{"compound": "AgGeMg2PdSb", "space_group": "#160", "method": "r²SCAN+rVV10", "reflectance difference between polarizations at 633 nm [points]": 2, "a* − b*": 54}
{"compound": "Bi2InK2RbS6", "space_group": "#164", "method": "HSE", "theoretical minimum direct band gap [eV]": 2.60}
{"compound": "K2ZnSn", "space_group": "Cmcm", "method": "HSE", "theoretical minimum direct band gap [eV]": 0.93, "theoretical band gap including spin-orbit coupling [eV]": 0.58, "ρ_calc [g/cm3]": 3.00, "energy above the convex hull of competing phases [meV/atom]": -31}
{"compound": "Al2B3", "space_group": "P-31m", "method": "r²SCAN", "volume per atom [Å³/atom]": 10}
{"compound": "AsIr4Si3", "space_group": "#36", "system": "start: r²SCAN", "method": "G₀W₀@r²SCAN", "G0W0 quasiparticle lifetime of electrons 2 eV above the Fermi level [fs]": 12.7, "hot-electron inelastic mean free path at 2 eV calculated with G0W0 [nm]": 4.0, "quasihole lifetime at 2 eV from one-shot GW [fs]": 7.0, "G0W0 hole inelastic mean free path at 2 eV [nm]": 1.5, "hot-electron inelastic mean free path at 5 eV calculated with G0W0 [nm]": 1.4}
{"compound": "HfO6Ti5", "space_group": "#174", "method": "r²SCAN+U", "modulus of rigidity [GPa]": 132, "Young's modulus E [GPa]": 321}
{"compound": "MgAl2S4", "space_group": "I-4", "experiment": "MgAl2S4 (Pnma): band gap 4.33 eV (single crystal, 13 K, optical absorption)", "method": "HSE", "theoretical bandgap energy [eV]": 4.4}
{"compound": "Hf2N4RbY", "space_group": "#166", "system": "temperature: 300", "method": "Boltzmann equation in PET-MAD, on a structure that the potential relaxed and DFT didn't", "coherence (tunnelling) conductivity normalised to total κ_L at 300 K (BTE, MLIP force constants) [%]": 2.26, "4ph share of the total scattering rate of heat-carrying phonons at 300 K (phonon BTE with an ML potential) [%]": 12.7, "phonon mean free path at which the normalized cumulative κ_L reaches 0.5 (BTE with an MLFF, T = 300 K) [nm]": 20.3, "a-axis lattice thermal conductivity at 300 K (BTE, machine-learned potential) [W/m·K]": 11.45, "bb component of the lattice thermal conductivity tensor at 300 K (BTE with MLIP force constants) [W/m·K]": 11.45, "c-axis lattice thermal conductivity at 300 K from the Boltzmann transport equation with a machine-learned potential [W/m·K]": 4.80}
{"compound": "CeZr7O16", "space_group": "P-42m", "method": "r²SCAN", "net magnetization [μ_B/atom]": 0.0}
{"compound": "BrGa2Hg4ITe6", "space_group": "#1", "system": "temperature: 300", "method": "r²SCAN+rVV10", "max. principal κ_L (300 K, BTE, r2SCAN) [W/m·K]": 0.57, "r2SCAN-BTE orientationally averaged lattice thermal conductivity at 300 K in the isotopically pure limit [W/m·K]": 0.47, "four-phonon scattering fraction for heat-carrying modes at 300 K from the Boltzmann transport equation with r2SCAN [%]": 19.3, "κ-weighted median phonon MFP (r2SCAN, BTE, 300 K) [nm]": 31.1, "r2SCAN-BTE κ_l ∥ a at 300 K [W/m·K]": 0.49, "phonon thermal conductivity along b at 300 K from r²SCAN Boltzmann transport calculations [W/m·K]": 0.42}
{"compound": "IrP2RhTe2", "space_group": "#4", "system": "temperature: 300, mass of: Rh, mass: 192.2", "method": "Boltzmann equation in PET-MAD, on a structure that the potential relaxed and DFT didn't, with Rh's mass set to 192.2", "direction-averaged lattice thermal conductivity κ_lat at 300 K from the phonon BTE with a machine learning potential and one element's atomic mass altered [W/m·K]": 28.28, "lattice thermal conductivity along the most conductive direction at 300 K from the Boltzmann transport equation (machine-learned potential, atomic mass of one element changed) [W/m·K]": 30.71, "Boltzmann-transport lattice thermal conductivity κ_l along the poorest-conducting direction at 300 K from a machine-learned force field after mass substitution on one element [W/m·K]": 25.34, "κ_lat anisotropy (max/min) at 300 K from the phonon BTE using an ML potential, with mass substitution on one element": 1.21, "isotopically pure κ_lat at 300 K (orientational average, phonon BTE, machine-learned force field, mass substitution on one element) [W/m·K]": 29.99, "mean relative phonon linewidth at 300 K (BTE, machine-learning potential, one element's mass changed) [%]": 0.21}
{"compound": "CuLiRhSb", "space_group": "#129", "method": "GGA-PBEsol", "formation energy [eV per atom]": -0.3}